{"formula": "hexagonal HfN", "sg": "P6_3/mmc", "xc": "r2SCAN+SOC", "remark": "doubtful: it includes the strain energy of another functional's geometry", "formation enthalpy [eV/atom]": -2.0, "measured": "HfN (B1, Fm-3m): formation enthalpy = -1.91 eV/atom (298 K)"}
{"formula": "tetragonal Na2AlGaSe4", "sg": "I-42m", "xc": "DFT-r2SCAN", "highest Gamma-point phonon wavenumber of the calculated cell [cm-1]": 375.2, "ΔE_mix vs. I4/mcm NaAlSe2 and I4/mcm NaGaSe2 [meV atom⁻¹]": 1.408}
{"formula": "HfTiInN", "sg": "P-3m1", "xc": "rev-vdW-DF2", "DOS near EF (about ±0.2 eV) [states/eV per atom]": 0.424}
{"formula": "Mo4AlSiN2", "sg": "P-6m2", "xc": "PET-MAD-S 1.6 (machine-learned potential)", "remark": "doubtful: the cell is unstable against strain in DFT", "compression modulus [GPa]": 212}
{"formula": "tetragonal Ta4AlW5", "sg": "P4/mmm", "xc": "DFT-HSE06", "softest optical mode frequency at q = 0 (negative if unstable) [cm-1]": 41.15}
{"formula": "tetragonal Pb3S2Se", "sg": "I4/mmm", "xc": "DFT-r2SCAN", "me* [m_0]": 0.17}
{"formula": "rhombohedral InGaAl3N5", "sg": "R3m", "xc": "PET-OMAD-S (machine-learned potential)", "Hill shear modulus [GPa]": 91.85, "Young's modulus (Voigt–Reuss–Hill average) [GPa]": 234.6, "elastic modulus C11 [GPa]": 317.2, "elastic modulus C12 [GPa]": 110.6, "elastic modulus C13 [GPa]": 86.81, "elastic modulus C33 [GPa]": 379.7}
{"formula": "CuAlW2O8", "sg": "C2/c", "xc": "LDA+U", "calculated band-gap energy [eV]": 1.6}
{"formula": "orthorhombic Ca2CoNiIn4", "sg": "Amm2", "xc": "DFT-PBEsol", "compression modulus [GPa]": 66}
{"formula": "tetragonal W2NbIr", "sg": "P4_2/mmc", "xc": "SevenNet-l3i5 (machine-learned potential)", "softest optical mode frequency at q = 0 (negative if unstable) [cm-1]": 67.12}
{"formula": "cubic MgHfAu2", "sg": "Fm-3m", "xc": "DFT-PBEsol", "V/N [Å³/atom]": 18}
{"formula": "tetragonal CaRhSiN", "sg": "P4/nmm", "xc": "DFT-HSE06", "compression modulus [GPa]": 130}
{"formula": "tetragonal Na3LiCl3Br", "sg": "P4/mmm", "xc": "DFT (LDA)", "harmonic mean of the directional hole effective masses [m_0]": 1.144}
{"formula": "LaTi2Zn", "sg": "P4/mmm", "case": "on the lattice of LaSc2Zn", "xc": "DFT (LDA)", "mean magnitude of the group velocity on the Fermi surface [10⁵ m/s]": 1.616}
{"formula": "orthorhombic InTe", "sg": "Fmm2", "xc": "optPBE-vdW", "V/N [Å³/atom]": 39, "measured": "InTe (Fm-3m): volume = 29.22 Å³/atom (diffraction)"}
{"formula": "orthorhombic NiCu2Al3", "sg": "Cmmm", "xc": "DFT-r2SCAN", "DOS near EF (about ±0.2 eV) [states/eV per atom]": 0.186, "orientationally averaged ρλ figure of merit [10⁻¹⁶ Ω m²]": 12.51}
{"formula": "rhombohedral SrLaPSe", "sg": "R3m", "case": "ε_biax = -0.8% in the (0001) plane", "xc": "DFT-HSE06", "calculated band-gap energy [eV]": 1.6}
{"formula": "orthorhombic IrPtGeSi", "sg": "Pmc2_1", "xc": "DFT-r2SCAN", "mass density [g/cm^3]": 13.20, "mean nearest-neighbour distance [Å]": 2.405, "lattice parameter along the a axis [Å]": 3.601, "b [Å]": 6.175, "lattice parameter c [Å]": 5.520, "Ir-site bond length averaged over the 10 nearest neighbours [Å]": 2.662}
{"formula": "rhombohedral LaGaO3", "sg": "R-3c", "case": "-3% uniaxial strain along [0001]", "xc": "DFT-r2SCAN", "mean transverse strain ε_trans [%]": 0.733}
{"formula": "Mo3TeS2Se3", "sg": "Cm", "xc": "TASK", "remark": "doubtful", "me* [m_0]": 0.78}
{"formula": "cubic K2NbSbO6", "sg": "Fm-3m", "xc": "DFT-r2SCAN", "softest optical mode frequency at q = 0 (negative if unstable) [cm-1]": 156.5, "κl,avg (300 K) [W/(m·K)]": 19.77, "orientation-averaged phonon thermal conductivity at room temperature for isotopically pure material [W/(m·K)]": 20.00}
{"formula": "monoclinic SrPdO3", "sg": "C2/m", "case": "ε_biax = +1% in the (010) plane", "xc": "SOGGA11", "⟨ε∞⟩": 5.306, "directionally averaged long-wavelength refractive index": 2.304}
{"formula": "tetragonal TaMo4", "sg": "I4/m", "case": "ε_biax = +3.6% in the (001) plane", "xc": "HSEsol", "V/N [Å³/atom]": 16}
{"formula": "MoRh2", "sg": "P63/mmc", "xc": "SevenNet-0 (machine-learned potential)", "Hill shear modulus [GPa]": 44.14, "Young's modulus (Voigt–Reuss–Hill average) [GPa]": 125.2, "elastic modulus C11 [GPa]": 361.4, "elastic modulus C12 [GPa]": 276.2, "elastic modulus C13 [GPa]": 158.0, "elastic modulus C33 [GPa]": 382.6}